Simulation summary

* niobium molybdenum magnesium carbide (NbMoMgC) (space group P-3m1), on the lattice of NbMoInC: r2SCAN N(E) within ~0.2 eV of E_F 0.609 states/eV per atom
* demicheleite-(Br) (BiBrS), +3.6% biaxial strain in the (010) plane: GLLB-SC calculated band gap E_g 3.58 eV; vs observed: unstrained BiBrS (Pnma): optical gap 1.96 eV (optical absorption)
* PbCdSn2Te4 (space group P2/m): PBEsol K_0 48 GPa
* orthorhombic ZnGeN2 (space group Pna21): PET-MAD-S 1.6 (machine-learned potential) volume per atom 11.3 Å³/atom; vs observed: volume 11.40 Å³/atom (diffraction)
* lead tin sulfide (Pb2SnS3) (space group P-3m1): r2SCAN volume per atom 26.0 Å³/atom
* intermetallic Co7Al2 (space group P-3m1), spins ferromagnetic: r2SCAN-L total magnetic moment per atom 1.12 Bohr magnetons per atom
* yttrium scandium aluminum nitride (YSc4AlN6) (space group P3m1): MACE-MPA-0 (machine-learned potential) formation energy per atom -1.73 eV atom⁻¹
* magnesium rhodium cobalt carbide (MgRhCo2C) (space group P4/mmm), +1.5% biaxial strain in the (001) plane: PBEsol N(E) within ~0.2 eV of E_F 0.653 states/eV per atom, spin polarization P close to the Fermi level -60.29 %, maximum local spin moment 0.531 μ_B, magnetocrystalline anisotropy K per atom (K > 0 for an easy axis) -0.043 meV atom⁻¹, magnetocrystalline anisotropy energy density (positive for an easy axis) -0.597 MJ/m³, local orbital moment on the most magnetic species 0.004 μ_B
* Al4As5In2P (space group P3m1): PBEsol calculated direct gap E_g,dir 0.786 eV
* ordered Mg0.4Hg0.6S0.8Se0.2 (space group I-4m2): TASK calculated band gap E_g 1.47 eV
* C6H6N2O4S (space group Cc): M06-HF calculated direct gap E_g,dir 9.534 eV
* intermetallic Ni2Co4Al3 (space group P-3m1): r2SCAN calculated band gap E_g 0.00 eV
* C5Cl3MnO5Sn (space group P21/c): rVV10 volume per atom 19.2 Å³/atom; vs observed: volume 20.69 Å³/atom (diffraction)
* intermetallic ScTiMn4 (space group F-43m), spins up-up-down-down: BLYP (remark: doubtful: the cell isn't fully relaxed) volume per atom 13.6 Å³/atom
* silver indium aluminum selenide (Ag3InAl2Se6) (space group I-4): MACE-MPA-0 (machine-learned potential) formation energy per atom -0.57 eV atom⁻¹
* SbAs3Te6 (space group P21/m): TM orientationally averaged effective hole mass (harmonic average) 0.388 m_e
* BiO2SeY (space group Cmcm), +1.2% biaxial strain in the (100) plane: HSE06 electron band mass 0.58 m_e
* intermetallic Ni2Pd4Cu3Sn3 (space group P3m1), at 4 GPa: r2SCAN relative change in volume ΔV/V_0 -2.390 %
* calcium tin zinc oxide (CaSn2Zn3O6) (space group P4mm): SG4 optical reflectivity at a wavelength of 589 nm 20.86 %, real part of the complex refractive index at 589 nm 2.609, optical extinction coefficient at a wavelength of 589 nm 0.400, real part of the complex refractive index at 193 nm 1.683, optical extinction coefficient at a wavelength of 193 nm 0.882
* ordered Mg0.5Zn0.5S (space group Pmc21): r2SCAN calculated band gap E_g 3.32 eV
* intermetallic Ti3Mo (space group Imma): r2SCAN volume per atom 16.5 Å³/atom
* ScSiTe3 (space group P-31m): r2SCAN+D3(BJ) K_0 26 GPa
* WAs (space group P4/nmm): rVV10 N(E) within ~0.2 eV of E_F 0.548 states/eV per atom, Fermi-surface average of v_F 5.770 10⁵ m/s
* intermetallic Sc4RuCo (space group I422): PBEsol N(E) within ~0.2 eV of E_F 1.050 states/eV per atom